Mg3N2 in R-3c was studied in CAM-B3LYP, where its computed E_g (direct) equals 5.562 eV. Experiment gives Mg3N2 (Ia-3) a band gap of 2.8 eV.
ScInS2 in #160 was studied in HSE06 hybrid DFT, where its computed E_g (direct) equals 2.217 eV.
Within DFT-LDA, Sn2PbGeSe2Te2 in #6 ((001)-plane biaxial strain: +0.8%) is found to have a computed E_g (direct) of 0.326 eV.
Mg2SSe in I-42d (-3% biaxial strain in the (001) plane, other dimensions held) was studied in DFT (PBEsol), where its computed E_g (direct) equals 3.143 eV.
Within HSE06 hybrid DFT, Ba4CdTe5 in #139 (lattice fixed to that of Ba4SrTe5) is found to have a computed E_g (direct) of 1.388 eV.
LiNbO3-type ZnSnO3 in #161 was studied in HSE06 hybrid DFT, where its computed E_g (direct) equals 3.200 eV. In experiments on ZnSnO3 (R3c), the band gap is 3.4 eV.
Be4S3O in #215 (lattice fixed to that of Be4Se3O) was studied in DFT-LDA, where its computed E_g (direct) equals 2.396 eV.
Within HSE06 hybrid DFT, PbB2ZrS3O3 in #1 is found to have a computed E_g (direct) of 3.498 eV.
Within DSH, Cl3F in #36 (at 8 gigapascals) is found to have a computed E_g (direct) of 5.311 eV.
Within DFT-LDA, rock salt PbSe (+1.8% [001]/[110] shear strain) is found to have a computed E_g (direct) of 0.255 eV. In experiments on unstrained PbSe (rocksalt, Fm-3m), the smallest direct gap is 0.29 eV (300 K).
Within r2SCANh, LaLu3O6 in #31 ((100) in-plane biaxial strain of +2%, no out-of-plane cell relaxation) is found to have a computed E_g (direct) of 3.854 eV.
Al2BN2P in Imm2 (on the lattice of Ga2BN2P) was studied in DFT (PBEsol), where its computed E_g (direct) equals 1.327 eV.